DFT results

When distorted inverse spinel lithium copper vanadate is calculated with HSE06+D3 (remark: in its own antiferromagnetic order), the net moment is 0.00 μB per atom. When it is measured, the saturation moment per atom is 0.1643 μB (single crystal, in a saturating field, along c, 1.3 K, pulsed-field magnetisation).
We ran HSEsol on rhombohedral MnPSe3 (manganese phosphorus triselenide) (space group R-3) (remark: in its own antiferromagnetic order) and found that its net moment is 0.00 μB per atom.
When tetragonal ZrAu2 (space group I4/mmm) is calculated with r2SCAN meta-GGA (remark: in its own antiferromagnetic order), the net moment is 0.00 μB per atom.
When C14 ScMn2 is calculated with rev-vdW-DF2 (remark: in its own antiferromagnetic order), the net moment is 0.00 μB per atom.
When MoOCl2 (space group C2/m) is calculated with HSEsol (remark: in its own antiferromagnetic order), the net moment is 0.00 μB per atom.
We ran r2SCAN0 on huntite-type gadolinium iron borate (remark: in its own antiferromagnetic order) and found that its net moment is 0.00 μB per atom.
When MoPt2-type VPt2 is calculated with DFT (PBEsol), the net moment is 0.00 μB per atom.
When rhombohedral Cr2(SO4)3 (chromium(III) sulfate) (space group R-3) is calculated with SCAN (remark: in its own antiferromagnetic order), the net moment is 0.00 μB per atom.
When C14 Laves phase TiCr2 is calculated with SCAN, the net moment is 0.00 μB per atom.
When brown phase BaNd2CuO5 is calculated with HSE06+D3 (remark: 4f moments left out), the net moment is 0.11 μB per atom.
When triclinic La4Cu6MnS10 (space group P-1) is calculated with SCAN, the net moment is 0.24 μB per atom.
When Heusler Fe2MnSi is calculated with DFT (PBEsol) (remark: in its own antiferromagnetic order), the net moment is 0.00 μB per atom. In the lab, Fe2MnSi (Fm-3m) shows a saturation moment per atom of 0.625 μB (isothermal magnetization at 100 K).
We ran r2SCANh on orthorhombic CoB (cobalt monoboride) (space group Pnma) and found that its net moment is 0.00 μB per atom.
When CoTiO3 (space group R-3) is calculated with r2SCANh (remark: in its own antiferromagnetic order), the net moment is 0.00 μB per atom.
When EuMnO3 (space group Pnma) is calculated with DFT (PBE), the net moment is 0.61 μB per atom.
We ran BLYP on Gd2O3 (space group Ia-3) and found that its net moment is 0.00 μB per atom.